{"compound": "cubic Nb₃Fe₃B", "space_group": "No. 227", "method": "r2SCAN", "K0 [GPa]": 178}
{"compound": "orthorhombic Y₄As₂Se₃", "space_group": "No. 71", "method": "r2SCAN+rVV10", "V/N [Å³ per atom]": 26.7}
{"compound": "MgMn3CoNi3", "space_group": "R-3m", "method": "r2SCAN", "V/N [Å³ per atom]": 12.4}
{"compound": "monoclinic ZnGa₂TiO₆", "space_group": "No. 8", "method": "r2SCAN", "V/N [Å³ per atom]": 10.7}
{"compound": "monoclinic Fe₅O₇", "space_group": "No. 8", "method": "r2SCAN+U", "V/N [Å³ per atom]": 9.8}
{"compound": "tetragonal Fe₂Co₃Sn", "space_group": "No. 129", "method": "r2SCAN", "K0 [GPa]": 188}
{"compound": "cubic AgSn₄As₃", "space_group": "No. 215", "method": "r2SCAN+rVV10", "V/N [Å³ per atom]": 30.1}
{"compound": "Ti2Zn3Si", "space_group": "Pmm2", "method": "r2SCAN", "largest local moment [μ_B]": 0.62, "magnetization [T]": 0.00, "absolute value of the spin polarization at EF [%]": 0.00}
{"compound": "trigonal Fe₂Pd₃CuAl₆", "space_group": "No. 164", "system": "double counting: fixed, bands: pbesol, kelvin: 600", "method": "PBEsol+DMFT at 600 K with a fixed double counting, paramagnetic", "calculated paramagnetic-phase band gap from dynamical mean-field theory [eV]": 0.0, "mass renormalisation factor within DMFT": 2.04, "Sommerfeld constant per formula unit calculated within DMFT [mJ/(mol K²)]": 27.8, "largest long-lived local moment along one axis in paramagnetic DMFT [μ_B]": 0.71, "largest DMFT instantaneous on-site magnetic moment (z component) [μ_B]": 1.77}
{"compound": "tetragonal strontium orthosilicate", "space_group": "No. 139", "method": "r2SCAN", "heat of formation [eV/atom]": -3.06, "lab value": "Sr2SiO4 (phase not stated): formation enthalpy -549.99 kcal/mol (298 K)"}
{"compound": "monoclinic CoWO₄(CO₂)", "space_group": "No. 7", "method": "r2SCAN+U+rVV10", "total magnetic moment per atom [Bohr magnetons per atom]": 0.00}
{"compound": "tetragonal TiMoAl₆", "space_group": "No. 123", "system": "(110)-oriented surface", "method": "r2SCAN", "specific surface energy [J/m2]": 1.81}
{"compound": "monoclinic vanadium monoxide", "space_group": "No. 12", "system": "no spin", "method": "r2SCAN", "calculated band gap Eg [eV]": 0.00}
{"compound": "orthorhombic Y₂Cu₂MgS₅", "space_group": "No. 36", "method": "r2SCAN+rVV10", "calculated minimum direct band gap [eV]": 1.97}
{"compound": "Ti5Ge", "space_group": "Cmcm", "method": "r2SCAN", "V/N [Å³ per atom]": 16.4}
{"compound": "ScMn4Ga8", "space_group": "I4/mmm", "system": "double counting: fixed, bands: pbesol, kelvin: 600", "method": "PBEsol+DMFT at 600 K with a fixed double counting", "percentage of magnetic-ion-derived states at the poorer edge of the DMFT gap Eg, reported as 0 if Eg is zero or set by a wide band [%]": 0.00, "DMFT lasting moment m averaged over the Mn sites [μ_B]": 2.05}
{"compound": "tetragonal ScV₆O₈", "space_group": "No. 121", "method": "r2SCAN", "total magnetic moment per atom [Bohr magnetons per atom]": 0.00}
{"compound": "rhombohedral Pt₃InAs₅", "space_group": "No. 160", "method": "r2SCAN+rVV10", "heat of formation [eV/atom]": -0.28}
{"compound": "monoclinic Ca₂Au₂O₃", "space_group": "No. 12", "method": "r2SCAN", "heat of formation [eV/atom]": -1.84}
{"compound": "orthorhombic aluminum titanate", "space_group": "No. 52", "method": "r2SCAN", "heat of formation [eV/atom]": -3.20, "lab value": "Al2TiO5 (Cmcm): formation enthalpy -2625.5 kJ/mol (298 K)"}
{"compound": "triclinic CoGeS₄", "space_group": "No. 1", "system": "no spin", "method": "r2SCAN+rVV10", "V/N [Å³ per atom]": 18.2}
{"compound": "monoclinic GeSbBr₈", "space_group": "No. 5", "method": "r2SCAN+rVV10", "total magnetic moment per atom [Bohr magnetons per atom]": 0.00}
{"compound": "orthorhombic SrSnNbN₃", "space_group": "No. 33", "method": "r2SCAN", "total magnetic moment per atom [Bohr magnetons per atom]": 0.00}
{"compound": "Cu5AlO3S", "space_group": "P1", "method": "r2SCAN+rVV10", "V/N [Å³ per atom]": 11.5}
{"compound": "rhombohedral BiCuInSe₄", "space_group": "No. 166", "method": "r2SCAN+rVV10", "V/N [Å³ per atom]": 24.9}
{"compound": "triclinic LiAgSn₂F₁₀·2H₂O", "space_group": "No. 1", "method": "r2SCAN", "heat of formation [eV/atom]": -2.11}
{"compound": "orthorhombic Al₂CrO₅", "space_group": "No. 63", "method": "HSE06", "calculated band gap Eg [eV]": 2.60}
{"compound": "orthorhombic Ba₂Fe₃IrAs₄", "space_group": "No. 21", "system": "(010)-oriented surface, no spin", "method": "PBEsol", "workfunction [eV]": 1.39}
{"compound": "monoclinic Fe₂Al₉", "space_group": "No. 14", "system": "(101)-oriented surface", "method": "r2SCAN", "specific surface energy [J/m2]": 1.31}
{"compound": "hexagonal Zr₃O", "space_group": "No. 193", "method": "r2SCAN", "V/N [Å³ per atom]": 18.3, "lab value": "Zr3O (R-3c): volume 17.83 Å³/atom (diffraction)"}
{"compound": "triclinic BeB₉O₁₃(OH)₃", "space_group": "No. 1", "method": "r2SCAN", "K0 [GPa]": 151}
{"compound": "monoclinic GeAs₂Se₅", "space_group": "No. 5", "method": "r2SCAN+rVV10", "V/N [Å³ per atom]": 25.8}